Within PBEsol, the zirconium tantalum niobium nitride Zr₂TaNbN₄ (Pmm2) (under biaxial strain of +1% in the (001) plane) is found to have a volume of 11.2 Å³ per atom.

Within LDA, the titanium niobium vanadium nitride TiNbVN₃ (Imm2) is found to have a formation energy of -1.67 eV per atom.

the calcium tin germanide CaSnGe₂ (P4/mmm) was studied in PET-OMAD-S (machine-learned potential), where its elastic constant C44 equals 32.32 GPa, its Poisson's ratio (Hill average) equals 0.319, its longitudinal speed of sound in a polycrystal equals 3.870 km/s, its transverse speed of sound in a polycrystal equals 1.995 km/s and its elastic Debye temperature equals 238.9 K.

CuGaSTe (Pm) was studied in PET-OMat-S (machine-learned potential) (remark: without LO-TO splitting), where its highest zone-center phonon frequency equals 316 cm⁻¹.

the bismuth vanadium selenide BiVSe₄ (Cmcm) (lattice parameters set to BiPSe₄ values) was studied in SCAN, where its computed smallest direct gap equals 0.706 eV.

Within HSEsol, the calcium titanium oxide CaTiO₃ (P4mm) is found to have a computed band gap of 3.69 eV. In the lab, CaTiO3 (orthorhombic, Pnma) shows a band gap of 3.6 eV.

RbPbI2Br (P4/mmm) (at 4 GPa) was studied in PET-OMAD-S (machine-learned potential) (remark: without LO-TO splitting), where its highest zone-center phonon frequency equals 173 cm⁻¹.

Within PET-OMat-S (machine-learned potential), the cesium copper fluoride Cs₂CuF₆ (Fm-3m) (under biaxial strain of -3% in the (001) plane) is found to have a volume of 20.6 Å³ per atom. Measurements on unstrained Cs2CuF6 (Fm-3m) find a volume of 19.41 Å³/atom (diffraction).

Within SevenNet-l3i5 (machine-learned potential), the tin silicide SnSi₁₁ (R3) (under biaxial strain of +3% in the (0001) plane) is found to have an energy relative to the unstrained cell of 18.71 meV/atom and a mean in-plane stress, positive in tension of 4.447 GPa.

Within r2SCAN, Ba2NiReO6 (Fm-3m) is found to have a net magnetic moment of 0.20 μB per atom. When Ba2NiReO6 (Fm-3m) is measured, the saturation moment per atom is 0.1 μB.

TiMoSe4 (P-6m2) (+1% uniaxial strain along [0001]) was studied in LDA (remark: doubtful), where its density of states within about 0.2 eV of the Fermi level equals 0.229 states/eV per atom.

Within LDA, Ga7AlSb8 (Pmm2) (-1.6% biaxial strain in the (001) plane) is found to have a computed smallest direct gap of 0.287 eV.

the lanthanum yttrium aluminum oxide LaYAl₂O₆ (I-42m) was studied in PBE0@PBE, where its computed band gap equals 6.17 eV.

Hf2WMoN4 (C2/m) (at 4.5 GPa) was studied in r2SCAN, where its longest distance from Hf to its first shell of neighbours equals 2.251 Å and its change in volume equals -1.397 %.

wolframite-type FeWO₄ (under uniaxial strain of +1% in the [001] direction) was studied in PBEsol, where its volume equals 10.8 Å³ per atom. When unstrained FeWO4 (P2/c) is measured, the volume is 11.13 Å³/atom (diffraction).

the lanthanum scandium lutetium oxide LaSc₂LuO₆ (R3) was studied in PBEsol, where its computed band gap equals 4.27 eV.

Within MACE-MPA-0 (machine-learned potential), Mo₃Co₃Ge₂Si (P-6) (remark: without LO-TO splitting) is found to have a highest zone-center phonon frequency of 369 cm⁻¹.

rock-salt AgF (Fm-3m) was studied in optB86b-vdW, where its volume equals 15.0 Å³ per atom. Experiment gives AgF (Fm-3m) a volume of 14.89 Å³/atom (diffraction).

Within PBE, the hafnium titanium silicide HfTi₇Si₈ (Pmmm) (remark: doubtful: it includes the strain energy of another functional's geometry) is found to have a formation energy of -0.51 eV per atom.

the indium gallium aluminum nitride InGa₃Al₂N₆ (Cm) (under biaxial strain of +1% in the (001) plane) was studied in PET-MAD-S 1.6 (machine-learned potential), where its energy relative to the unstrained cell equals 2.438 meV/atom and its mean in-plane stress, positive in tension equals 3.343 GPa.

Within PET-OMat-S (machine-learned potential), Cd₂SeTe (P3m1) (+1.6% (0001) biaxial strain, out-of-plane dimension fixed) (remark: without LO-TO splitting) is found to have a highest zone-center phonon frequency of 156 cm⁻¹.

WAl₂ intermetallic (P6₂22) (lattice parameters set to WSi₂ values) was studied in PBEsol, where its density of states within about 0.2 eV of the Fermi level equals 0.602 states/eV per atom, its elastic constant C11 equals 461.9 GPa, its elastic constant C12 equals 205.3 GPa, its elastic constant C13 equals 137.6 GPa, its elastic constant C33 equals 562.4 GPa and its elastic constant C44 equals -139.9 GPa.

fluorite IrO₂ (Fm-3m) was studied in r2SCAN (remark: doubtful), where its energy relative to the rutile structure equals 469.4 meV/atom.

SnGeTe₂ (Pmn2₁) was studied in PBE (remark: doubtful: it includes the strain energy of another functional's geometry), where its formation energy equals -0.15 eV per atom.

the cadmium zinc gallium oxide CdZnGa₄O₈ (F-43m) was studied in PBEsol (remark: without LO-TO splitting), where its highest zone-center phonon frequency equals 737 cm⁻¹.

Within r2SCAN, NbSi₂C₃ (I-4m2) (under uniaxial strain of -3% in the [001] direction) is found to have a lattice constant a of 3.199 Å, a lattice constant c of 13.54 Å, a density of 4.434 g/cm³, a mean distance to the nearest neighbour of 1.928 Å, a shortest distance from C to its first shell of neighbours of 1.895 Å and a longest distance from C to its first shell of neighbours of 2.070 Å.

the zirconium titanium nitride ZrTi₇N₈ (P2/m) was studied in revPBE, where its computed band gap equals 0.00 eV.

Ge2SbGaTe5 (P3m1) was studied in LDA, where its density of states within about 0.2 eV of the Fermi level equals 0.287 states/eV per atom.

Pb₃SiGe₄ (P3m1) (lattice parameters set to Sn₃SiGe₄ values) was studied in PBEsol, where its mean distance to the nearest neighbour equals 2.511 Å and its mean distance from the Pb site to its 4 nearest neighbours equals 2.660 Å.

Within PBEsol, Li4AsH (I41/a) (-2.25% uniaxial strain along [001], other dimensions held) (remark: without LO-TO splitting) is found to have a highest zone-center phonon frequency of 957 cm⁻¹.

the titanium zirconium oxide TiZr₂O₆ (I4/mmm) was studied in PBE, where its computed band gap equals 1.43 eV.

Within LDA, the lanthanum germanide LaGe₂ (P6/mmm) is found to have a lowest optical phonon at the zone centre (negative if imaginary) of 12.80 cm⁻¹.